MACE-MPA-0 (machine-learned potential) run on V-Cu-Ni compound V12Cu3Ni (I4/mmm) finished: volume = 13.0 Å³ per atom
PBEsol run on Pb6SiO8 (F-43m) finished: volume = 19.7 Å³ per atom
PBEsol run on Pt6Cu8SnPb (P-1), -1% biaxial strain in the (001) plane finished: volume = 14.0 Å³ per atom
HSE06+D3 run on C2H12B2N2 (P21/c), at 2 GPa finished: volume = 6.5 Å³ per atom; vs observed: C2H12B2N2 (P21/c) at ambient pressure: volume 7.55 Å³/atom (100 K, diffraction)
PBEsol run on Ag2ZnSiS4 (I-4), -4.5% biaxial strain in the (001) plane finished: volume = 19.6 Å³ per atom
r2SCAN+D3(BJ) run on C9H4Cl3IO (P-1), at 6 GPa finished: volume = 11.8 Å³ per atom; vs observed: C9H4Cl3IO (P-1) at ambient pressure: volume 15.76 Å³/atom (296 K, diffraction)
LDA run on FePd2Ni (P2/m) finished: volume = 12.6 Å³ per atom
rVV10 run on TiS2 (R-3m) finished: volume = 21.2 Å³ per atom; vs observed: TiS2 (C2/m): volume 39.12 Å³/atom (diffraction)
HSE06 run on beryllium mercury telluride (BeHg6Te7) (R3) finished: volume = 32.9 Å³ per atom
r2SCAN+D3(BJ) run on As4SO7 (P-1), at 4.5 GPa finished: volume = 13.8 Å³ per atom
vdW-DF2 run on vanadium tungsten germanide (VWGe4) (C2/m), -1.6% biaxial strain in the (100) plane finished: volume = 16.5 Å³ per atom
r2SCAN+rVV10 run on Y2Fe2In (Cmmm), -1.6% biaxial strain in the (010) plane finished: volume = 20.1 Å³ per atom